Calculated properties

We ran r2SCAN+rVV10 on GeSn4SeTe4 [I4mm] and found that its volume is 30.0 Å³ per atom.
When La3YC8 [Immm] is calculated with PBEsol, the volume is 15.8 Å³ per atom.
We ran r2SCAN on Cd3Hg2Se5 [I-4m2] (+2% uniaxial strain along [100]) (remark: without LO-TO splitting) and found that its highest zone-center phonon is 186 cm⁻¹.
We ran BLYP+SOC on rhombohedral Pb$_{4}$PtS$_{4}$Se [R$\bar{3}$m] (remark: doubtful) and found that its density of states within about 0.2 eV of the Fermi level is 0.351 states/eV per atom.
We ran Stillinger-Weber (force field) on tetragonal Cd$_{5}$S$_{4}$Se [I$\bar{4}$] and found that its lowest optical phonon at the zone centre (negative if imaginary) is 116.7 cm⁻¹.
In experiments on LaPt3 (Pm-3m), the volume is 16.91 Å³/atom (diffraction). When cubic LaPt$_{3}$ [Pm$\bar{3}$m] is calculated with PBEsol, the volume is 18.1 Å³ per atom.
We ran r2SCAN on tetragonal MgO [P4$_{2}$/mnm] (under uniaxial strain of -1% in the [110] direction) (remark: doubtful: differences from other cells or methods may come from unequal k-meshes, smearings or other settings) and found that its lowest optical phonon at the zone centre (negative if imaginary) is 126.2 cm⁻¹.
We ran r2SCAN on Ga2AlPAs2 [Cm] and found that its longitudinal speed of sound in a polycrystal is 5.747 km/s, its transverse speed of sound in a polycrystal is 3.362 km/s and its elastic Debye temperature is 396.5 K.
When tetragonal Ta$_{3}$W$_{3}$N$_{4}$ [P4mm] is calculated with PET-OMat-S (machine-learned potential), the lowest optical phonon at the zone centre (negative if imaginary) is 66.75 cm⁻¹.
When trigonal In$_{3}$Al$_{3}$P$_{2}$Sb$_{4}$ [P3m1] is calculated with r2SCAN+SOC, the calculated band gap is 0.00 eV.
When Al3BP4 [Cm] is calculated with HSE06, the calculated band gap is 1.60 eV.
We ran r2SCAN on TaBSe [R-3m] and found that its density of states within about 0.2 eV of the Fermi level is 0.170 states/eV per atom.
We ran PBEsol on AlB2-type CaSi$_{2}$ (under 2.5 GPa) and found that its lowest optical phonon at the zone centre (negative if imaginary) is 64.13 cm⁻¹.
We ran HSE06 on monoclinic LuSc$_{2}$Sn$_{3}$O$_{6}$ [C2/m] and found that its density of states within about 0.4 eV of the Fermi level is 0.106 states/eV per atom, its highest zone-centre vibration of the computed cell is 590.5 cm⁻¹ and its energy of mixing from ScSnO2 and LuSnO2 in the R-3m structure is 3.705 meV/atom.
As measured, unstrained Ca3GeO (Pm-3m) has a volume of 21.14 Å³/atom (diffraction). When orthorhombic Ca$_{3}$GeO [Imma] (biaxially strained by +2.25% in the (001) plane) is calculated with vdW-DF-cx, the volume is 21.5 Å³ per atom.
When TiCu2Al [Fm-3m] (+0.8% biaxial strain in the (001) plane) is calculated with PET-OMat-S (machine-learned potential) (remark: without LO-TO splitting), the highest zone-center phonon is 287 cm⁻¹.
In experiments on unstrained CuInO2 (3-layer polytype, R-3m), the highest zone-centre phonon is 678 cm⁻¹ (powder, Raman). When 3R-CuInO$_{2}$ (under uniaxial strain of -1.5% in the [11$\bar{2}$0] direction) is calculated with PBEsol (remark: without LO-TO splitting), the highest zone-center phonon is 658 cm⁻¹.
When SrCaF4 [P4/mmm] is calculated with PBEsol, the highest zone-centre vibration of the computed cell is 378.5 cm⁻¹ and the energy of mixing from CaF2 and SrF2 in the Fm-3m structure is 14.54 meV/atom.
When tetragonal BaInAlTe$_{4}$ [P4/nbm] is calculated with LDA (remark: doubtful: it includes the strain energy of another functional's geometry), the formation energy is -0.78 eV per atom.
When hexagonal TiHf$_{2}$B$_{6}$ [P6/mmm] is calculated with HSE06 (remark: doubtful: it includes the strain energy of another functional's geometry), the formation energy is -1.11 eV per atom.
Experiment gives CsBr (Pm-3m) a band gap of 7.3 eV. We ran mBEEF on CsBr [P63/mmc] and found that its calculated band gap is 5.04 eV.
We ran HSE06 on orthorhombic La$_{2}$Pt$_{4}$ZnAg$_{3}$ [C222] (under biaxial strain of +2% in the (100) plane, other dimensions fixed) and found that its density of states within about 0.2 eV of the Fermi level is 0.278 states/eV per atom, its energy relative to the unstrained cell is 11.87 meV/atom and its mean in-plane stress, positive in tension is 4.316 GPa.
When dehydroxylated pyrophyllite (Al$_{2}$Si$_{4}$O$_{11}$) [P$\bar{1}$] (biaxially strained by +0.75% in the (001) plane) is calculated with evGW@r2SCAN, the calculated smallest direct gap is 8.358 eV.
We ran r2SCAN on orthorhombic In$_{2}$Ga$_{4}$AlP$_{7}$ [Imm2] (under uniaxial strain of -1% in the [100] direction) and found that its lowest optical phonon at the zone centre (negative if imaginary) is 53.01 cm⁻¹, its mean electronic relative permittivity is 9.155 and its long-wavelength refractive index (mean over directions) is 3.026.